Formula, Space group, Theory, Result, measured
Ni (nickel), #225, PBEsol, C12 188.0 GPa; C44 152.0 GPa; largest local magnetic moment (spin contribution) 0.662 Bohr magnetons, "C12 = 147 GPa (cubic, single crystal, 298 K), C44 = 124 GPa (single crystal, resonant frequency in saturating field), ordered moment = 0.62 μB (for Ni, neutron scattering)"
PrN, Fm-3m, PBE, C12 69.44 GPa; C44 66.92 GPa; largest local magnetic moment (spin contribution) 1.763 Bohr magnetons; Voigt-Reuss-Hill Poisson ratio ν_VRH 0.255; longitudinal wave speed c_L in a polycrystal 5.172 km s⁻¹; polycrystalline transverse sound velocity 2.967 km s⁻¹, -
Co3Mn, #221, PBEsol, C12 114.7 GPa; C44 221.0 GPa; largest local magnetic moment (spin contribution) 2.148 Bohr magnetons; Voigt-Reuss-Hill Poisson ratio ν_VRH 0.157; longitudinal wave speed c_L in a polycrystal 6.535 km s⁻¹; polycrystalline transverse sound velocity 4.167 km s⁻¹, "Co0.75Mn0.25 (alloy, Fm-3m): ordered moment = 0.6 μB (for Co, average moment)"
bcc iron, -, PBEsol, C12 172.1 GPa; C44 127.5 GPa; largest local magnetic moment (spin contribution) 2.086 Bohr magnetons; Voigt-Reuss-Hill Poisson ratio ν_VRH 0.298; longitudinal wave speed c_L in a polycrystal 6.493 km s⁻¹; polycrystalline transverse sound velocity 3.480 km s⁻¹, "C12 = 135 GPa (α, single crystal, 298 K), C44 = 116 GPa (α (ferrite), single crystal), ordered moment = 2.2 μB (bcc, for Fe, 0 K, neutron diffraction), Poisson's ratio = 0.28 (welded), longitudinal speed of sound = 5.96 km/s (bulk (plate) velocity), transverse speed of sound = 3.24 km/s (polycrystal, 295 K)"